Calculated properties

We ran DFT-LDA on substitutional cadmium on the platinum site (Cd_Pt) in fluorite-type Sn2Pt (substitution level 1/8) (remark: doubtful) and found that its near-Fermi-level density of states (DOS, window half-width ≈ 0.4 eV) is 0.439 states/eV per atom.

When Nb substituting for Mo (8-fold site) in Ti2Mo3 [R-3m] (1 in 21) is calculated with HSE06 hybrid DFT, the near-Fermi-level density of states (DOS, window half-width ≈ 0.4 eV) is 0.829 states/eV per atom.

When a neutral germanium monovacancy (V_Ge) (site 3 of 7) in SnGe13 [No. 44] (28-atom supercell) is calculated with HSE06 hybrid DFT (remark: doubtful: a label or description may not fit the structure that was computed), the near-Fermi-level density of states (DOS, window half-width ≈ 0.4 eV) is 0.179 states/eV per atom.

When substitutional silver on the platinum site (Ag_Pt) (site 2 of 3) in Pt3Si [No. 12] (substitution level 1/24) is calculated with DFT (PBEsol), the near-Fermi-level density of states (DOS, window half-width ≈ 0.4 eV) is 0.313 states/eV per atom.

When a neutral zinc monovacancy (V_Zn) in AlZn3Sc2 [No. 194] (36-atom supercell) is calculated with HSE06 hybrid DFT, the near-Fermi-level density of states (DOS, window half-width ≈ 0.4 eV) is 0.571 states/eV per atom.

When a neutral germanium-on-iron antisite (Ge_Fe) (site 2 of 2) in Fe6MnGe [No. 187] (24-atom supercell) is calculated with r2SCAN meta-GGA, the near-Fermi-level density of states (DOS, window half-width ≈ 0.4 eV) is 0.651 states/eV per atom, the electron spin polarization in an energy window around EF is -53.38 %, the net magnetic moment of the simulation cell (spin only) is 57.54 μB and the maximum site-projected spin moment is 3.825 μB.

When a neutral palladium monovacancy (V_Pd) (site 2 of 4) in In3Pd7 [No. 12] (30-atom supercell) is calculated with MS1, the near-Fermi-level density of states (DOS, window half-width ≈ 0.4 eV) is 0.375 states/eV per atom.

We ran r2SCAN meta-GGA on FeAl3Si2 [I4cm] and found that its near-Fermi-level density of states (DOS, window half-width ≈ 0.4 eV) is 0.225 states/eV per atom.

We ran AM05 on PdBaP [No. 198] and found that its near-Fermi-level density of states (DOS, window half-width ≈ 0.4 eV) is 0.433 states/eV per atom.

We ran r²SCAN-L on a neutral scandium-on-indium antisite (Sc_In) in InCoIrSc [No. 216] (32-atom supercell) (remark: doubtful) and found that its near-Fermi-level density of states (DOS, window half-width ≈ 0.4 eV) is 0.423 states/eV per atom.

We ran DFT (PBEsol) on Ga2CaGe [No. 123] and found that its near-Fermi-level density of states (DOS, window half-width ≈ 0.4 eV) is 0.411 states/eV per atom.

When PoSe [P4/mmm] is calculated with DFT (PBEsol), the near-Fermi-level density of states (DOS, window half-width ≈ 0.4 eV) is 0.639 states/eV per atom and the Poisson's ratio (Voigt–Reuss–Hill average) is 0.415.

When GaAlNi8Y4Ge6 [No. 121] is calculated with DFT-LDA, the near-Fermi-level density of states (DOS, window half-width ≈ 0.4 eV) is 0.612 states/eV per atom.

We ran DFT-LDA on iron digermanide (FeGe2) [No. 140] and found that its near-Fermi-level density of states (DOS, window half-width ≈ 0.4 eV) is 0.614 states/eV per atom, its electron spin polarization in an energy window around EF is -35.17 % and its maximum site-projected spin moment is 1.112 μB. In experiments on FeGe2 (I4/mcm), the ordered moment is 1.2 μB (tetragonal Al2Cu type, for Fe).

We ran SCAN+rVV10 on a neutral Si vacancy (4-fold site) in YPtSi2 [P21/m] (32-atom cell) and found that its near-Fermi-level density of states (DOS, window half-width ≈ 0.4 eV) is 0.365 states/eV per atom.

When Ga3Cu3Pd [No. 176] is calculated with rev-vdW-DF2, the near-Fermi-level density of states (DOS, window half-width ≈ 0.4 eV) is 0.277 states/eV per atom.

We ran HSE06 hybrid DFT on a neutral tin-on-zinc antisite (Sn_Zn) (next to 2 Sn and 2 Zn) in Sn3Zn5Sr2 [No. 99] (30-atom supercell) and found that its near-Fermi-level density of states (DOS, window half-width ≈ 0.4 eV) is 0.206 states/eV per atom.

We ran vdW-DF-C09 on A15 triniobium aluminide [No. 223] and found that its near-Fermi-level density of states (DOS, window half-width ≈ 0.4 eV) is 1.289 states/eV per atom.

We ran DFT (PBEsol) on Ni7CuAg2Ca2 [No. 6] and found that its near-Fermi-level density of states (DOS, window half-width ≈ 0.4 eV) is 1.039 states/eV per atom, its modulus of rigidity (Hill average) is 61.56 GPa, its VRH-averaged elastic modulus E is 160.0 GPa, its maximum zone-centre phonon frequency ω_max of the modelled cell is 304.7 cm-1, its energy relative to the composition-weighted average of CaAgCu4 and CaAgNi4 in their F-43m forms is 3.330 meV atom⁻¹ and its Poisson's ratio (Voigt–Reuss–Hill average) is 0.299.

We ran rMS-RPBEl on substitutional cadmium on the gold site (Cd_Au) in InAu2Lu2 [No. 127] (substitution level 1/12) and found that its near-Fermi-level density of states (DOS, window half-width ≈ 0.4 eV) is 0.515 states/eV per atom.

We ran DFT (PBEsol) on substitutional scandium on the yttrium site (Sc_Y) in Pd4YMg3 [No. 123] (substitution level 1/4) and found that its near-Fermi-level density of states (DOS, window half-width ≈ 0.4 eV) is 0.402 states/eV per atom.

When substitutional oxygen on the nitrogen site (O_N) in IrSr3N3 [No. 176] (substitution level 1/12) is calculated with r2SCAN meta-GGA, the near-Fermi-level density of states (DOS, window half-width ≈ 0.4 eV) is 0.541 states/eV per atom.

We ran HSE06+D3(BJ) on a neutral sulfur monovacancy (V_S) in Pt2TiS2Se4 [No. 164] (36-atom supercell) and found that its near-Fermi-level density of states (DOS, window half-width ≈ 0.4 eV) is 0.152 states/eV per atom.

When WNb3S8 [No. 8] is calculated with MS-PBEl, the near-Fermi-level density of states (DOS, window half-width ≈ 0.4 eV) is 0.532 states/eV per atom.

When In10ReMnLa2 [No. 139] is calculated with DFT (PBEsol), the near-Fermi-level density of states (DOS, window half-width ≈ 0.4 eV) is 0.614 states/eV per atom, the electron spin polarization in an energy window around EF is -31.14 %, the maximum site-projected spin moment is 3.219 μB and the energy relative to the composition-weighted average of LaMnIn5 and LaReIn5 in their P4/mmm forms is -0.633 meV atom⁻¹.

When neutral hydrogen in an interstitial position (H_i) in Cr2La2C3 [No. 12] (28-atom supercell) is calculated with r²SCAN+SOC, the near-Fermi-level density of states (DOS, window half-width ≈ 0.4 eV) is 0.637 states/eV per atom.

We ran HSE12 on Sn3ZrS5BrTe2 [No. 8] (dopants on mutually distant sites) and found that its near-Fermi-level density of states (DOS, window half-width ≈ 0.4 eV) is 0.201 states/eV per atom.

When Sn substituting for Al (site 2 of 2) in D022 NbAl3 [I4/mmm] (1 in 27) is calculated with MS-B86bl, the near-Fermi-level density of states (DOS, window half-width ≈ 0.4 eV) is 0.169 states/eV per atom.

We ran r2SCAN meta-GGA on substitutional lead on the germanium site (Pb_Ge) (4-fold site) in Au4Sr2Ge3As [No. 21] (substitution level 1/9) and found that its near-Fermi-level density of states (DOS, window half-width ≈ 0.4 eV) is 0.360 states/eV per atom.

We ran HSE06 hybrid DFT on substitutional hafnium on the palladium site (Hf_Pd) in CoPdO2 delafossite (substitution level 1/7) and found that its near-Fermi-level density of states (DOS, window half-width ≈ 0.4 eV) is 0.129 states/eV per atom.

We ran r2SCAN meta-GGA on a neutral silicon-on-manganese antisite (Si_Mn) in Mn4YLaSi4 [No. 123] (30-atom supercell) and found that its near-Fermi-level density of states (DOS, window half-width ≈ 0.4 eV) is 0.537 states/eV per atom, its electron spin polarization in an energy window around EF is -23.41 %, its net magnetic moment of the simulation cell (spin only) is 25.18 μB and its maximum site-projected spin moment is 3.059 μB.

When substitutional lanthanum on the strontium site (La_Sr) in Al6Zn2Sr [No. 123] (substitution level 1/4) is calculated with optB88-vdW (remark: doubtful), the near-Fermi-level density of states (DOS, window half-width ≈ 0.4 eV) is 0.420 states/eV per atom.